{"compound": "LiCo3CrS5", "space_group": "R-3m", "method": "DFT (r2SCAN)", "maximum on-site magnetic moment [μB]": 2.75, "lowest energy among non-FM spin configurations, referenced to FM [meV per magnetic atom]": -116.7}
{"compound": "olivine CoLiPO4", "method": "r2SCANh", "maximum on-site magnetic moment [μB]": 2.62, "net magnetization [T]": 0.00, "lowest energy among non-FM spin configurations, referenced to FM [meV per magnetic atom]": -7, "observed": "ordered moment = 3.54 μB (olivine, orthorhombic, single crystal, for Co, 2 K, single-crystal neutron diffraction), saturation moment per atom = 0.5143 μB (olivine, orthorhombic, along b, pulsed-field magnetization)"}
{"compound": "CePd4Sb12", "space_group": "Im-3", "method": "DFT (r2SCAN)", "maximum on-site magnetic moment [μB]": 1.26, "net magnetization [T]": 0.04, "abs(P(EF)) [%]": 2}
{"compound": "MnScSi", "space_group": "P-62m, no. 189", "method": "DFT (r2SCAN)", "maximum on-site magnetic moment [μB]": 3.39, "net magnetization [T]": 0.00, "abs(P(EF)) [%]": 0.0, "lowest energy among non-FM spin configurations, referenced to FM [meV per magnetic atom]": -71}
{"compound": "VCrI4", "space_group": "Imma, no. 74", "method": "r2SCAN+rVV10", "maximum on-site magnetic moment [μB]": 3.76, "net magnetization [T]": 0.42, "lowest energy among non-FM spin configurations, referenced to FM [meV per magnetic atom]": 4}
{"compound": "FeTlF4", "space_group": "P4/mbm, no. 127", "method": "r2SCAN+U+rVV10", "maximum on-site magnetic moment [μB]": 4.03, "net magnetization [T]": 0.00, "lowest energy among non-FM spin configurations, referenced to FM [meV per magnetic atom]": -92}
{"compound": "Mg5CeAs4", "space_group": "P-3m1, no. 164", "method": "DFT (r2SCAN)", "maximum on-site magnetic moment [μB]": 1.07, "abs(P(EF)) [%]": 0.0}
{"compound": "MnCuK2F6", "space_group": "Cmc21, no. 36", "method": "r2SCAN+U", "maximum on-site magnetic moment [μB]": 4.09, "net magnetization [T]": 0.34, "lowest energy among non-FM spin configurations, referenced to FM [meV per magnetic atom]": -93.6}
{"compound": "FeTlCl3F", "space_group": "Amm2, no. 38", "method": "r2SCAN+U+rVV10", "maximum on-site magnetic moment [μB]": 3.88, "net magnetization [T]": 0.00, "lowest energy among non-FM spin configurations, referenced to FM [meV per magnetic atom]": -143}
{"compound": "FeNaO3", "space_group": "Pnma, no. 62", "method": "DFT (PBE)", "maximum on-site magnetic moment [μB]": 2.03, "net magnetization [T]": 0.00, "abs(P(EF)) [%]": 0.0, "lowest energy among non-FM spin configurations, referenced to FM [meV per magnetic atom]": -7}
{"compound": "Li2MnN2", "space_group": "I-42d", "method": "DFT (r2SCAN)", "maximum on-site magnetic moment [μB]": 2.47, "net magnetization [T]": 0.00, "abs(P(EF)) [%]": 0.0, "lowest energy among non-FM spin configurations, referenced to FM [meV per magnetic atom]": -77.9}
{"compound": "CrNiLa2O6", "space_group": "P21/c, no. 14", "method": "DFT (r2SCAN)", "maximum on-site magnetic moment [μB]": 1.74, "net magnetization [T]": 0.40, "lowest energy among non-FM spin configurations, referenced to FM [meV per magnetic atom]": 5}
{"compound": "W2NCl8", "space_group": "P-1, no. 2", "method": "r2SCAN+U+rVV10", "remark": "the magnetic order is undecided", "maximum on-site magnetic moment [μB]": 0.26, "net magnetization [T]": 0.04, "lowest energy among non-FM spin configurations, referenced to FM [meV per magnetic atom]": 0.0}
{"compound": "Ce3Si5", "space_group": "P-62m, no. 189", "method": "DFT (r2SCAN)", "remark": "the magnetic order is undecided", "maximum on-site magnetic moment [μB]": 0.88, "net magnetization [T]": 0.20, "abs(P(EF)) [%]": 6, "lowest energy among non-FM spin configurations, referenced to FM [meV per magnetic atom]": 0.0}
{"compound": "FeGd2LiO6", "space_group": "P21/c, no. 14", "method": "DFT (PBE)", "maximum on-site magnetic moment [μB]": 6.79, "net magnetization [T]": 0.00, "lowest energy among non-FM spin configurations, referenced to FM [meV per magnetic atom]": -11}
{"compound": "MnNi2TeO6", "space_group": "R3, no. 146", "method": "r2SCAN+U", "maximum on-site magnetic moment [μB]": 4.15, "net magnetization [T]": 0.54, "lowest energy among non-FM spin configurations, referenced to FM [meV per magnetic atom]": -14}
{"compound": "szmikite (MnSO4·H2O)", "method": "r2SCAN+U+rVV10", "maximum on-site magnetic moment [μB]": 4.25, "net magnetization [T]": 0.00, "lowest energy among non-FM spin configurations, referenced to FM [meV per magnetic atom]": -7}
{"compound": "Mn2LuTe5", "space_group": "P4/nmm, no. 129", "method": "DFT (r2SCAN)", "maximum on-site magnetic moment [μB]": 4.19, "net magnetization [T]": 0.00, "abs(P(EF)) [%]": 0.0, "lowest energy among non-FM spin configurations, referenced to FM [meV per magnetic atom]": -385}
{"compound": "CrS", "space_group": "R3m, no. 160", "method": "DFT (r2SCAN)", "maximum on-site magnetic moment [μB]": 3.12, "net magnetization [T]": 0.00, "abs(P(EF)) [%]": 0.0, "lowest energy among non-FM spin configurations, referenced to FM [meV per magnetic atom]": -170.5, "observed": "CrS (C2/c): ordered moment = 3.4 μB (for Cr, 77 K)"}
{"compound": "BaMn2Sb2", "space_group": "I4/mmm", "method": "DFT (r2SCAN)", "maximum on-site magnetic moment [μB]": 4.15, "net magnetization [T]": 0.00, "lowest energy among non-FM spin configurations, referenced to FM [meV per magnetic atom]": -306.9, "observed": "ordered moment = 3.83 μB (tetragonal ThCr2Si2-type, single crystal, for Mn, 6 K, single-crystal neutron diffraction)"}
{"compound": "Co3TcP2", "space_group": "P21/m, no. 11", "method": "r2SCAN+rVV10", "maximum on-site magnetic moment [μB]": 1.43, "abs(P(EF)) [%]": 0.0}
{"compound": "FeK2F6", "space_group": "I4/mmm, no. 139", "method": "DFT (PBE)", "maximum on-site magnetic moment [μB]": 2.99, "net magnetization [T]": 0.31}
{"compound": "V2NiBr6", "space_group": "P-31m, no. 162", "method": "DFT (r2SCAN)", "remark": "the magnetic order is undecided", "maximum on-site magnetic moment [μB]": 2.54, "net magnetization [T]": 0.20, "lowest energy among non-FM spin configurations, referenced to FM [meV per magnetic atom]": -44}
{"compound": "orthorhombic NiMnGe", "space_group": "Pnma, no. 62", "method": "DFT (r2SCAN)", "maximum on-site magnetic moment [μB]": 3.53, "abs(P(EF)) [%]": 3}